First-principles data

Measurements on ScTaFe4 (alloy, P63/mmc) find an ordered moment of 0.32 μB (for Fe, 1.5 K, neutron powder diffraction). Within r2SCAN+rVV10, ScTaFe4 (No. 216) is found to have a DOS near E_F (about ±0.4 eV) of 0.535 states/eV per atom, a near-E_F spin polarization of 6.27 % and a maximum site-projected spin moment of 2.417 Bohr magnetons. Within optPBE-vdW, a P_S center in Pd3S (No. 63) (dopant: P, 6.25%) is found to have a DOS near E_F (about ±0.4 eV) of 0.586 states/eV per atom. Within DFT-r2SCAN, RhAuCu14 (No. 38) is found to have a DOS near E_F (about ±0.4 eV) of 0.368 states/eV per atom. ZrTiSe2Te2 (P3m1) was studied in TASK, where its DOS near E_F (about ±0.4 eV) equals 0.267 states/eV per atom. A Cl_Se center in Ba2AuSe (No. 63) (1 out of 8) was studied in DFT-HSE06, where its DOS near E_F (about ±0.4 eV) equals 0.556 states/eV per atom. HfZr2Sc3CoBi2 (No. 38) was studied in DFT-r2SCAN, where its DOS near E_F (about ±0.4 eV) equals 0.795 states/eV per atom and its mixing energy relative to Hf4Zr2CoBi2 and Zr2Sc4CoBi2 in the Amm2 structure equals 43.99 meV atom⁻¹. C substituting for N in Zr4N (Pm-3m) (1 in 8) was studied in DFT-r2SCAN, where its DOS near E_F (about ±0.4 eV) equals 0.823 states/eV per atom. Within r2SCAN+rVV10, a Va_Se^× center (site 2 of 8) in TaNbW2Se8 (No. 156) (36-atom supercell) is found to have a DOS near E_F (about ±0.4 eV) of 0.385 states/eV per atom.